DFT results

Calculations on rock-salt TiN with PW91 yield a volume of 9.7 Å³ per atom. When it is measured, the volume is 9.49 Å³/atom (diffraction). With GGA-PBEsol, we obtain for In2AlAsSb2 (space group I-4m2) (remark: without LO-TO splitting) a top optical phonon of 316 cm⁻¹. With GGA-PBEsol, we obtain for monoclinic HfO2 (space group P21/c, monoclinic) a density of 10.32 g/cm³, a mean distance to the nearest neighbour of 2.065 Å, a lattice constant a of 5.078 Å, a lattice constant b of 5.157 Å, a lattice constant c of 5.246 Å and a β of the conventional cell of 99.65 °. In experiments on it, the density is 10.3 g/cm³ (monoclinic, powder) and a = 5.116, b = 5.172, c = 5.295 Å (on the paper's own axes). Calculations on B2 MgY (space group Pm-3m) (+0.8% uniaxial strain along [110]) with r²SCAN yield a lowest optical phonon at the zone centre (negative if imaginary) of 226.1 cm⁻¹, an electron-phonon coupling constant λ of 0.393 and an electrons' mean free path at 300 K of 4.061 nm.